monoclinic TaZrTe₄ [P2/m, No. 10]; r2SCAN+rVV10; volume 28.8 Å^3/atom
AuBe5-type HfNi₅; PBEsol; volume 11.9 Å^3/atom
tetragonal Ga₄SbAs₂P [P4̄2m, No. 111]; PET-OMAD-S+D3(BJ) (machine-learned potential); volume 22.6 Å^3/atom
monoclinic soda ash [C2/m, No. 12], under biaxial strain of +2% in the (010) plane; PET-OMAD-S+D3(BJ) (machine-learned potential); volume 11.4 Å^3/atom [lab value: unstrained Na2CO3 (C2/m): volume = 11.56 Å³/atom (295 K, diffraction)]
thiospinel FeNi₂S₄, under biaxial strain of -0.5% in the (110) plane; PET-MAD-S 1.6 (machine-learned potential); volume 14.4 Å^3/atom [lab value: unstrained FeNi2S4 (Fd-3m): volume = 15.14 Å³/atom (diffraction)]
SnGe3O8 [P2], +2% uniaxial strain along [001]; PET-OMat-S (machine-learned potential); volume 10.3 Å^3/atom
monoclinic Ag₄CuNiSn₂ [Pm, No. 6], under biaxial strain of -2.4% in the (001) plane; MACE-MPA-0 (machine-learned potential); volume 17.4 Å^3/atom
orthorhombic Ga₄P₂AsSb [Pmm2, No. 25]; SevenNet-l3i5 (machine-learned potential); volume 23.5 Å^3/atom
D022 niobium trialuminide, at a pressure of 6 GPa; PBEsol; volume 15.0 Å^3/atom
Mo [P63/mmc]; LDA; volume 15.4 Å^3/atom [lab value: Mo (Im-3m): volume = 15.59 Å³/atom (diffraction)]
hexagonal lithium manganese borate; PBE+U; volume 10.4 Å^3/atom [lab value: volume = 10.11 Å³/atom (diffraction)]
antiperovskite La3InN [Pm-3m], -1.2% biaxial strain in the (001) plane; PBEsol; volume 25.5 Å^3/atom [lab value: unstrained La3InN (Pm-3m): volume = 26.96 Å³/atom (diffraction)]
hexagonal Cu₂TeSe [P6̄m2, No. 187]; PBE; volume 19.0 Å^3/atom
orthorhombic CuBiSCl₂ [Cmcm, No. 63], uniaxial strain ε = -2% along [010]; PBE; volume 22.4 Å^3/atom [lab value: unstrained CuBiSCl2 (Cmcm): volume = 21.81 Å³/atom (diffraction)]
tetragonal K₂SrH₂Br₂ [P4/mmm, No. 123]; r2SCAN+D3(BJ); volume 31.8 Å^3/atom
monoclinic In₄Ga₄P₅As₃ [Cm, No. 8], uniaxial strain ε = +1.6% along [010]; SevenNet-l3i5 (machine-learned potential); volume 24.8 Å^3/atom